## Mg3Y3Hg3TlIn2 [Imm2, #44], +0.75% shear strain between [010] and [001]
DFT-r2SCAN results
calculated electronic band gap: 0.00 eV

## Fe7Pb [I4/mmm]
DFT-PBEsol results
S-wave velocity of the polycrystalline material: 2.629 km/s
Debye temperature from elastic constants: 378.4 K

## Ta3Co2Cu3 [P-62m]
EAM (force field) results
elastic stiffness c44: 97.78 GPa
Poisson's ratio (Hill): 0.348
longitudinal wave velocity of the polycrystalline aggregate: 4.355 km/s
S-wave velocity of the polycrystalline material: 2.101 km/s
Debye temperature from elastic constants: 290.5 K

## Co5Ni3Cu2 intermetallic [Amm2, #38]
DFT-HSE06 results
density of electronic states g(E) within roughly 0.2 eV on either side of the Fermi level: 0.284 states/eV per atom
DOS spin polarization near EF: -29.38 %
largest atomic spin magnetic moment: 2.175 Bohr magnetons

## Zr4N4BrClI2 [C2, #5]
rev-vdW-DF2 results
average volume per atom: 23.1 A^3/atom

## C11H17NO3 [P1, #1]
evGW@r²SCAN results
calculated electronic band gap: 8.56 eV

## germanium diselenide (GeSe2) [I-42d, #122], at 8 GPa
mBJ results
me*: 0.38 mₑ

## AlTaNi2 intermetallic [P4/mmm, #123]
PBEsol+DMFT results
largest persistent d-electron local moment in the paramagnet: 0.062 Bohr magnetons
maximum instantaneous local moment of a d shell: 1.002 Bohr magnetons
quasiparticle mass enhancement: 1.183

## Ag3In4 [C2/m]
DFT (LDA) results
density of electronic states g(E) within roughly 0.2 eV on either side of the Fermi level: 0.415 states/eV per atom

## lanthanum cadmium germanide La2Cd2Ge [Cmcm, #63], +1.5% uniaxial strain along [100]
DFT-r2SCAN results
maximum distance from Cd to its first-shell neighbors: 2.770 Å

## copper indium telluride (CuInTe2) [I-42d, #122]
DFT-r2SCAN results
unit-cell parameter a: 6.233 Å
length of lattice vector c: 12.48 Å
calculated density: 5.938 g/cc
nearest-neighbor distance averaged over all atoms: 2.645 Å
experiment: a = 6.193, c = 12.423 Å (polycrystal, powder XRD), density = 6 g/cm³ (chalcopyrite)

## C4H12Cl2CuN20 [P4nc, #104]
rVV10 results
E_form: -0.03 eV/atom

## PuCl3 [P63/m]
SCAN+rVV10 results
remark: doubtful
calculated electronic band gap: 0.00 eV

## cobalt platinum nickel silicide CoPtNiSi3 [Pmm2, #25], -2.4% uniaxial strain along [100]
DFT-PBEsol results
density of electronic states g(E) within roughly 0.2 eV on either side of the Fermi level: 0.549 states/eV per atom
strain energy: 1.058 meV/atom
tension-positive uniaxial stress: -0.972 GPa

## sodium aluminum telluride NaAlTe2 [I-42d, #122], on the lattice of AgAlTe2
MN12-SX results
calculated Eg (direct): 3.257 eV

## ytterbium manganese germanide YbMn2Ge2 [I4/mmm, #139], +1.6% biaxial strain in the (001) plane
DFT-r2SCAN results
remark: not the ground state
average volume per atom: 19.1 A^3/atom
experiment: unstrained YbMn2Ge2 (I4/mmm): volume = 17.89 Å³/atom (diffraction)

## RuB [P-6m2], at 6 GPa
SOGGA results
spectral reflectance at 589 nm: 44.55 %
index of refraction at 589 nm: 3.687
extinction coefficient κ (λ = 589 nm): 2.151
index of refraction at 193 nm: 2.387
extinction coefficient κ (λ = 193 nm): 1.975

## RhNiAgIn3 [Amm2], +2% biaxial strain in the (001) plane, other dimensions held
DFT-PBEsol results
remark: doubtful
strain energy: 11.08 meV/atom

## Hf2NbGa intermetallic [Cmcm, #63]
HISS results
calculated electronic band gap: 0.00 eV

## Ca2Nb2O7 [P21]
DFT (LDA) results
calculated electronic band gap: 3.14 eV
experiment: Ca2Nb2O7 (phase not stated): band gap = 4.3 eV (powder)

## Ba3SrCo2O9 [P-3m1]
DFT-r2SCAN results
density of electronic states g(E) within roughly 0.4 eV on either side of the Fermi level: 0.549 states/eV per atom
DOS spin polarization near EF: -94.70 %
largest atomic spin magnetic moment: 1.386 Bohr magnetons

## C5H6N2O4 [P-1], at 1.5 GPa
PBEsol+D3(BJ) results
remark: doubtful
me*: 2.89 mₑ

## indium gallium magnesium oxide InGaMgO4 [R3m, #160], +0.8% biaxial strain in the (0001) plane
DFT (LDA) results
me*: 0.25 mₑ

## LaCe2Sn3Bi6 intermetallic [C2/m, #12], +2% uniaxial strain along [010]
DFT-HSE06 results
density of electronic states g(E) within roughly 0.4 eV on either side of the Fermi level: 0.719 states/eV per atom